Chlorine at the selenium position in La$_2$PtSe (space group R$\bar{3}$m) (1 in every 7 substituted) was studied in r2SCAN meta-GGA, where its unit-cell edge length a equals 4.216 angstrom, its cell parameter along the c axis equals 22.39 angstrom, its average distance from the impurity site to the 6 nearest atoms equals 3.227 angstrom and its ΔV/V (per-atom volumes) equals 0.204 %.
Tungsten at the titanium position in GaTi$_2$ (space group I4/mmm) (1 in every 18 substituted) was studied in r2SCAN meta-GGA, where its unit-cell edge length a equals 3.222 angstrom, its cell parameter along the c axis equals 9.283 angstrom, its average distance from the impurity site to the 14 nearest atoms equals 2.928 angstrom and its ΔV/V (per-atom volumes) equals -0.663 %.
CaMgY$_2$ (space group P4mm) was studied in r2SCAN meta-GGA, where its unit-cell edge length a equals 3.663 angstrom and its cell parameter along the c axis equals 9.728 angstrom.
InIr$_4$Sb$_3$Sr$_2$ (space group C222) was studied in r2SCAN meta-GGA, where its unit-cell edge length a equals 6.299 angstrom, its unit-cell parameter b equals 6.305 angstrom and its cell parameter along the c axis equals 11.03 angstrom.
Within DFT (PBEsol), Ag$_3$Se$_2$TaTe$_2$ (space group Cmm2) is found to have a unit-cell edge length a of 8.512 angstrom, a unit-cell parameter b of 9.042 angstrom and a cell parameter along the c axis of 6.200 angstrom.
Cr$_2$HfN$_5$Zr$_2$ (space group C2/m) was studied in DFT (PBEsol), where its unit-cell edge length a equals 9.739 angstrom, its unit-cell parameter b equals 4.450 angstrom, its cell parameter along the c axis equals 6.861 angstrom, its crystallographic density D$_x$ equals 8.390 g/cc, its average distance from each atom to its closest neighbor equals 2.121 angstrom and its angle β between the conventional lattice vectors a and c equals 134.6 degrees.
Indium at the tin position in GeMo$_3$Nb$_3$Sn (space group R3) (1 in every 4 substituted) was studied in r2SCAN meta-GGA, where its unit-cell edge length a equals 7.229 angstrom, its cell parameter along the c axis equals 8.876 angstrom, its average distance from the impurity site to the 12 nearest atoms equals 2.871 angstrom and its ΔV/V (per-atom volumes) equals 0.072 %.
S$_3$Ti (space group P2$_1$/m) was studied in r²SCAN+rVV10, where its unit-cell edge length a equals 4.996 angstrom, its unit-cell parameter b equals 3.402 angstrom and its cell parameter along the c axis equals 8.818 angstrom. Experiment gives it a = 4.948, b = 3.379, c = 8.748 Å (single crystal, single-crystal X-ray diffraction, on the paper's own axes).
Within r2SCAN meta-GGA, silver at the copper position (next to 10 Cu and 2 Ir) in Cu$_7$Ir (space group Fm$\bar{3}$m) (1 in every 28 substituted) is found to have a unit-cell edge length a of 7.286 angstrom, an average distance from the impurity site to the 12 nearest atoms of 2.633 angstrom and a ΔV/V (per-atom volumes) of 1.547 %.
AlCo$_3$Si$_5$ (space group P$\bar{1}$) was studied in r2SCAN meta-GGA, where its unit-cell edge length a equals 5.357 angstrom, its unit-cell parameter b equals 6.575 angstrom and its cell parameter along the c axis equals 7.593 angstrom.
ZrV2 (space group P63/mmc) was studied in r2SCAN meta-GGA, where its unit-cell edge length a equals 5.261 angstrom, its cell parameter along the c axis equals 8.216 angstrom, its crystallographic density D$_x$ equals 6.513 g/cc, its average distance from each atom to its closest neighbor equals 2.704 angstrom and its shortest nearest-neighbor distance equals 2.568 angstrom. When it is measured, a = 5.28, c = 8.66 Å (C14). When ZrV2 (Fd-3m) is measured, the density is 6.4 g/cm³.
Within r2SCAN meta-GGA, scandium at the hafnium position (15-fold site) in Hf$_5$Si$_3$ (space group P6$_3$/mcm) (5% Sc substitution) is found to have a unit-cell edge length a of 7.863 angstrom, a cell parameter along the c axis of 5.494 angstrom, an average distance from the impurity site to the 15 nearest atoms of 3.191 angstrom and a ΔV/V (per-atom volumes) of 0.298 %.
Within DFT (PBEsol), In$_3$ScSe$_6$Y$_2$ (space group C2/m) is found to have a unit-cell edge length a of 6.940 angstrom, a unit-cell parameter b of 11.97 angstrom and a cell parameter along the c axis of 7.908 angstrom.
Silver at the gold position (next to 3 Mg and 6 Sc) in AuMgSc (space group P$\bar{6}$2m) (1 in every 9 substituted) was studied in r2SCAN meta-GGA, where its unit-cell edge length a equals 7.399 angstrom, its cell parameter along the c axis equals 3.825 angstrom, its average distance from the impurity site to the 9 nearest atoms equals 2.933 angstrom and its ΔV/V (per-atom volumes) equals 0.428 %.
N substituting for O (site 2 of 2) in WV2O6 (space group P42/mnm) (4.17% N) was studied in r2SCAN meta-GGA, where its unit-cell edge length a equals 4.635 angstrom, its cell parameter along the c axis equals 8.817 angstrom, its average distance from the impurity site to the 3 nearest atoms equals 1.936 angstrom and its ΔV/V (per-atom volumes) equals 0.051 %.
Indium at the iron position (next to 4 Fe and 4 Ge) in D03 Fe$_3$Ge (8.33% In substitution) was studied in DFT (PBEsol), where its unit-cell edge length a equals 5.767 angstrom, its average distance from the impurity site to the 8 nearest atoms equals 2.626 angstrom and its ΔV/V (per-atom volumes) equals 7.373 %.
In$_3$N$_7$Sc$_2$Y$_2$ (space group R3m) was studied in r2SCAN meta-GGA, where its unit-cell edge length a equals 3.329 angstrom and its cell parameter along the c axis equals 56.14 angstrom.
Zr3AlC2 MAX phase (space group P63/mmc) was studied in r2SCAN meta-GGA, where its unit-cell edge length a equals 3.335 angstrom and its cell parameter along the c axis equals 19.94 angstrom. In the lab, Zr3AlC2 (P63/mmc) shows a = 3.329, c = 20.011 Å (312 MAX phase, ceramic, XRD).
ordered In$_{0.375}$Ga$_{0.625}$Sb (space group P3m1) was studied in r2SCAN meta-GGA, where its unit-cell edge length a equals 4.434 angstrom and its cell parameter along the c axis equals 29.35 angstrom.
Co$_3$GeY$_2$ (space group P6$_3$/mmc) was studied in r2SCAN meta-GGA, where its unit-cell edge length a equals 5.217 angstrom and its cell parameter along the c axis equals 7.869 angstrom.
Ge$_2$Pd$_6$S (space group P31m) was studied in r2SCAN meta-GGA, where its unit-cell edge length a equals 6.876 angstrom and its cell parameter along the c axis equals 3.286 angstrom.
Within r2SCAN meta-GGA, Al$_3$Co$_2$Ti (space group P4/mmm) is found to have a unit-cell edge length a of 2.810 angstrom and a cell parameter along the c axis of 9.741 angstrom.
Within r²SCAN+rVV10, Fe substituting for Mn in Mn2GeBr6 (space group C2/m) (1 in 8) is found to have a unit-cell edge length a of 16.79 angstrom, a unit-cell parameter b of 3.876 angstrom, a cell parameter along the c axis of 7.762 angstrom, an average distance from the impurity site to the 6 nearest atoms of 2.640 angstrom and a ΔV/V (per-atom volumes) of -0.410 %.
Within r2SCAN meta-GGA, GePd$_5$Sn (space group P4/mmm) is found to have a unit-cell edge length a of 4.016 angstrom and a cell parameter along the c axis of 6.990 angstrom.
Selenium at the tellurium position in SnTe$_2$ (space group C2/m) (1 in every 16 substituted) was studied in rVV10, where its unit-cell edge length a equals 7.669 angstrom, its unit-cell parameter b equals 4.431 angstrom, its cell parameter along the c axis equals 5.725 angstrom, its average distance from the impurity site to the 6 nearest atoms equals 3.186 angstrom and its ΔV/V (per-atom volumes) equals -1.215 %.
S substituting for O in AgAlO2 (space group P63/mmc) (25% S) was studied in r2SCAN meta-GGA, where its unit-cell edge length a equals 3.009 angstrom, its cell parameter along the c axis equals 13.01 angstrom, its average distance from the impurity site to the 4 nearest atoms equals 2.308 angstrom and its ΔV/V (per-atom volumes) equals 15.92 %.
Tantalum at the indium position (site 2 of 2) in γ-InSe (1 in every 14 substituted) was studied in r²SCAN+D3(BJ), where its unit-cell edge length a equals 4.020 angstrom, its cell parameter along the c axis equals 25.16 angstrom, its average distance from the impurity site to the 4 nearest atoms equals 2.583 angstrom and its ΔV/V (per-atom volumes) equals -0.684 %.
Within r2SCAN meta-GGA, Pb substituting for Zr in ZrTi2N3 (space group P-3m1) (1 in 8) is found to have a unit-cell edge length a of 3.090 angstrom, a cell parameter along the c axis of 15.26 angstrom, an average distance from the impurity site to the 6 nearest atoms of 2.424 angstrom and a ΔV/V (per-atom volumes) of 1.680 %.
Sn substituting for In in InAlPAs (space group Pmn21) (25% Sn) was studied in r2SCAN meta-GGA, where its unit-cell edge length a equals 4.090 angstrom, its unit-cell parameter b equals 8.267 angstrom, its cell parameter along the c axis equals 5.794 angstrom, its average distance from the impurity site to the 4 nearest atoms equals 2.643 angstrom and its ΔV/V (per-atom volumes) equals 1.251 %.
Within r2SCAN meta-GGA, P substituting for O (next to 2 Ca and 4 Sr) in Sr3CaO4 (space group Pm-3m) (1 in 16) is found to have a unit-cell edge length a of 5.167 angstrom, an average distance from the impurity site to the 6 nearest atoms of 2.786 angstrom and a ΔV/V (per-atom volumes) of 5.126 %.
Within r2SCAN meta-GGA, Fe$_4$MoTa (space group F$\bar{4}$3m) is found to have a unit-cell edge length a of 6.822 angstrom.
Within r2SCAN meta-GGA, arsenic at the vanadium position in A15 CoV$_3$ (1 in every 24 substituted) is found to have a unit-cell edge length a of 4.617 angstrom, an average distance from the impurity site to the 14 nearest atoms of 2.701 angstrom and a ΔV/V (per-atom volumes) of 0.098 %.